DFT results

compound; functional; average volume per atom [Å^3/atom]; experimental value
cubic NbN; LAK; 11.3; volume 10.50 Å³/atom (diffraction)